Computed values

- CaV$_4$O$_{10}$ (Pmm2, No. 25): r2SCAN+U magnetization M 0.00 μB per atom
- YbRu$_2$Ge$_2$ (I4/mmm, No. 139): r2SCAN magnetization M 0.00 μB per atom
- Ba3MnSb2O9 (C2/c): r2SCAN+U magnetization M 0.00 μB per atom
- PuBr3 (C2/m): r2SCAN+rVV10 magnetization M 1.25 μB per atom
- Zn4MnS5 (P3m1): r2SCAN magnetization M 0.00 μB per atom
- Cu$_2$CoCrO$_4$ (P-3m1, No. 164): r2SCAN+U magnetization M 0.00 μB per atom
- Cr$_3$Se$_3$S (Cm, No. 8): r2SCAN magnetization M 1.43 μB per atom
- CeB$_4$O$_6$(OH)$_2$Cl (Cc, No. 9): r2SCAN+U magnetization M 0.06 μB per atom
- Rb$_2$MnBr$_4$ (I4/mmm, No. 139): r2SCAN+U+rVV10 magnetization M 0.00 μB per atom
- Ca(VO)$_2$(PO$_4$)$_2$ (Fdd2, No. 43): r2SCAN+U magnetization M 0.13 μB per atom
- mullite-type LaMn$_2$O$_5$: r2SCAN+U magnetization M 0.00 μB per atom
- Ag$_2$FeSnSe$_4$ (Pmn2$_1$, No. 31): r2SCAN+rVV10 magnetization M 0.00 μB per atom
- MnPt$_3$O$_8$ (R-3m, No. 166): r2SCAN+rVV10 magnetization M 0.00 μB per atom
- Sc$_3$VO$_6$ (R-3, No. 148): r2SCAN+U magnetization M 0.20 μB per atom
- Ba$_3$MnUS$_6$ (R-3c, No. 167): r2SCAN+rVV10 magnetization M 0.00 μB per atom
- post-perovskite CaIrO$_3$: r2SCAN magnetization M 0.00 μB per atom; vs experiment: saturation moment per atom = 0.008 μB (polycrystal, 5 K, SQUID magnetometry)